Formula  Symmetry  System  Theory  V/N [Å3/atom]  measured
C24H16S2  P21/c, #14  -  r²SCAN+D3(BJ)-ATM  10  volume 10.14 Å³/atom (293 K, diffraction)
Au3Cu intermetallic  Pmmn, #59  ε_biax = +1.6% in the (001) plane  PBEsol  16  unstrained Au3Cu (Pm-3m): volume 15.58 Å³/atom (diffraction)
Cu4InGaAl2S8  Amm2  -2% uniaxial strain along [100]  PBEsol  19  -
TaMo7 intermetallic  P4/mmm, #123  -  r2SCAN  16  -
ZrNbPd12Sb2  I4/mmm  +1.6% uniaxial strain along [100]  PET-OMat-S (machine-learned potential)  16  -
CaPdAuGa2 intermetallic  I-4m2, #119  2.5 GPa  MACE-MPA-0 (machine-learned potential)  20  -
Ru3Ni2Al5 intermetallic  P2/m, #10  -  MACE-MPA-0 (machine-learned potential)  13  -
calcium magnesium zinc nitride Ca2MgZnN  P4/mmm, #123  -  SevenNet-l3i5 (machine-learned potential)  20  -
molybdenum platinum boride Mo3PtB4  Pmmm, #47  ε_[100] = +1.5%, uniaxial  OFR2  10  -
Hf2N  I41/amd  -  MS-PBEl  15  -
Pb2HfTiO6  P4/mmm  -  MACE-MPA-0 (machine-learned potential)  14  -
MgScRhPt intermetallic  P42/mmc, #131  -  SG4  16  -
tantalum palladium silicide Ta3PdSi3  C2/m, #12  -  MACE-MPA-0 (machine-learned potential)  15  -
platinum aluminum germanide Pt4Al5Ge  Cmmm, #65  -  r2SCAN  15  -
lanthanum rhodium thallium silicide LaRhTl4Si2  P4/mmm, #123  -  HSE06  24  -
ordered Cd0.25Hg0.75S  R3m, #160  ε_[11-20] = -1.2%, uniaxial  Stillinger-Weber (force field)  25  -
HfAuZn4 intermetallic  F-43m, #216  -  SG4  15  -
AgS2TaO7  Cmcm  +1.6% biaxial strain in the (100) plane  rev-vdW-DF2  14  -
NiCoHf2Si2Ge2  P1, #1  P1-type order, 50% pairs of dissimilar atoms  PBEsol  14  -
Sc6In2N  Fm-3m  +3% biaxial strain in the (111) plane  r²SCAN-L  21  -
IrNiPd4 intermetallic  Amm2, #38  -  PBEsol  14  -
TiNi2Al  Fm-3m  -1.6% biaxial strain in the (001) plane  MACE-MPA-0 (machine-learned potential)  13  -
Hf4WSe8Te2  P3m1  -  r²SCAN+rVV10  25  -
ZrNbN  P4/nmm  -  vdW-DF-cx  14  -